{"compound": "cubic Mg₂GeSe₄", "space_group": "Fd3̄m", "method": "PET-OMat-S (machine-learned potential)", "volume [Å³ per atom]": 23.8}
{"compound": "cubic PoSe₃", "space_group": "Im3̄m", "system": "+2.25% biaxial strain parallel to (001)", "method": "DFT (PBEsol)", "volume [Å³ per atom]": 26.0}
{"compound": "rhombohedral SrMg₂Sb₂O₈", "space_group": "R3̄", "system": "+2.25% biaxial strain parallel to (0001)", "method": "r2SCAN meta-GGA", "hole mass (harmonic mean over directions) [m_e]": 2.951, "energy relative to the unstrained cell [meV/atom]": 7.374, "mean in-plane stress, positive in tension [GPa]": 4.031}
{"compound": "MoCu3Te4", "space_group": "P-43m", "method": "DFT-LDA", "density of states within about 0.2 eV of the Fermi level [states/eV per atom]": 0.774}
{"compound": "cubic ZnPd₂In", "space_group": "Fm3̄m", "method": "GAM", "elastic constant C44 [GPa]": 77.17, "Poisson's ratio (Hill average)": 0.339}
{"compound": "monoclinic Lu₂W₂C₃", "space_group": "C2/m", "method": "SevenNet-l3i5 (machine-learned potential)", "bulk modulus [GPa]": 163}
{"compound": "trigonal RhTeBr", "space_group": "P3m1", "method": "vdW-DF2", "lowest optical phonon at the zone centre (negative if imaginary) [cm⁻¹]": 92.64}
{"compound": "orthorhombic ordered Sn₀.₅Ge₀.₅Se", "space_group": "Pmn2₁", "method": "r2SCAN+rVV10", "volume [Å³ per atom]": 25.4}
{"compound": "monoclinic Pd₃Pt₃Al₈", "space_group": "P2/m", "method": "r2SCAN meta-GGA", "mean distance from the Al site to its first shell of neighbours [Å]": 2.619}
{"compound": "trigonal Ge₄Sb₂Te₇", "method": "HSE06 hybrid DFT", "calculated band gap [eV]": 0.64}
{"compound": "orthorhombic SnGeCSi₅", "space_group": "P222", "method": "r2SCAN meta-GGA", "volume [Å³ per atom]": 19.0}
{"compound": "tetragonal CsCu₂P", "space_group": "I4₁/amd", "system": "at 2 GPa", "method": "HSE06 hybrid DFT", "volume [Å³ per atom]": 29.4}
{"compound": "Ba8Cu3Au3Zn2", "space_group": "Fmm2", "system": "Fmm2 order with 25% unlike pairs", "method": "SG4", "remark": "doubtful: it includes the strain energy of another functional's geometry", "energy relative to the Fmm2 order with 100% unlike pairs [meV/atom]": -1.919}
{"compound": "UAs", "space_group": "Pm-3m", "method": "MACE-MPA-0 (machine-learned potential)", "shear modulus (Hill average) [GPa]": 27.47, "Young's modulus (Hill average) [GPa]": 75.72, "elastic constant C11 [GPa]": 152.6, "elastic constant C12 [GPa]": 78.87, "elastic constant C44 [GPa]": 22.54, "Poisson's ratio (Hill average)": 0.378}
{"compound": "LiSmCu2P2", "space_group": "P-3m1", "method": "DFT (PBEsol)", "volume [Å³ per atom]": 15.0}
{"compound": "Fe3Pt2Ni", "space_group": "P3m1", "method": "DFT (PBEsol)", "volume [Å³ per atom]": 12.8}
{"compound": "cubic ordered Zr₀.₇₅Ti₀.₂₅Se₂", "space_group": "P4̄3m", "method": "WC", "remark": "doubtful: it includes the strain energy of another functional's geometry", "formation energy [eV per atom]": -1.05}
{"compound": "tetragonal Li₂GeI₄", "space_group": "I4/mmm", "method": "BEEF-vdW", "calculated band gap [eV]": 1.07}
{"compound": "tetragonal Pt₃Ni₅", "space_group": "I4̄m2", "method": "DFT (PBEsol)", "bulk modulus [GPa]": 240}
{"compound": "ramsdellite TiO₂", "space_group": "Pnma", "system": "+2.4% axial strain in the [001] direction", "method": "DFT (PBEsol)", "volume [Å³ per atom]": 11.4, "expt.": "unstrained TiO2 (Pnma): volume = 11.43 Å³/atom (diffraction)"}
{"compound": "tetradymite-type Sb₂SeTe₂", "system": "-3% equibiaxial strain in (112̄0), other strain components zero", "method": "PET-OMAD-S+D3(BJ) (machine-learned potential)", "energy relative to the unstrained cell [meV/atom]": 19.45, "mean in-plane stress, positive in tension [GPa]": -4.188}
{"compound": "trigonal BaB₂F₈", "space_group": "P3̄m1", "method": "rev-vdW-DF2", "volume [Å³ per atom]": 13.9, "expt.": "BaB2F8 (C2/m): volume = 12.61 Å³/atom (200 K, diffraction)"}
{"compound": "Hg2MgSTe2", "space_group": "I-4m2", "system": "+1% biaxial strain in the (110) plane, other dimensions held", "method": "GAM", "energy relative to the unstrained cell [meV/atom]": 1.147, "mean in-plane stress, positive in tension [GPa]": 0.650}
{"compound": "TiTe3Se", "space_group": "Ama2", "system": "on the lattice of HfTe3Se", "method": "r2SCAN meta-GGA", "mean distance to the nearest neighbour [Å]": 2.809, "mean distance from the Ti site to its 8 nearest neighbours [Å]": 2.866}
{"compound": "cubic PtSn", "space_group": "Pm3̄m", "method": "r2SCAN meta-GGA", "volume [Å³ per atom]": 18.8, "expt.": "PtSn (P63/mmc): volume = 19.91 Å³/atom (diffraction)"}
{"compound": "triclinic C₁₃H₆Se₁₂", "space_group": "P1̄", "method": "PBEsol+D3(BJ)", "remark": "doubtful: the gap is so narrow that the bands may be inverted", "hole mass (harmonic mean over directions) [m_e]": 0.952}
{"compound": "orthorhombic WTaTe₄", "space_group": "Cmm2", "system": "using the WTiTe₄ cell parameters", "method": "r2SCAN+rVV10", "density of states within about 0.2 eV of the Fermi level [states/eV per atom]": 0.495}
{"compound": "orthorhombic Mg₂AlSbN₄", "space_group": "Pmn2₁", "system": "+1.5% axial strain in the [001] direction", "method": "r2SCAN meta-GGA", "volume [Å³ per atom]": 12.6}
{"compound": "monoclinic CsLiTeBr₄Cl₂", "space_group": "C2", "system": "at 8 GPa", "method": "DFT (PBEsol)", "volume [Å³ per atom]": 24.4}
{"compound": "orthorhombic Nb₂PtAg₃", "space_group": "Pmm2", "method": "DFT (PBEsol)", "formation energy [eV per atom]": -0.02}
{"compound": "tetragonal MnPd₅Si", "space_group": "P4/mmm", "system": "+2.4% biaxial strain parallel to (001)", "method": "TPSS", "volume [Å³ per atom]": 15.2}
{"compound": "tetragonal BaCdBiBr", "space_group": "P4/nmm", "method": "DFT (PBEsol)", "lowest optical phonon at the zone centre (negative if imaginary) [cm⁻¹]": 27.01}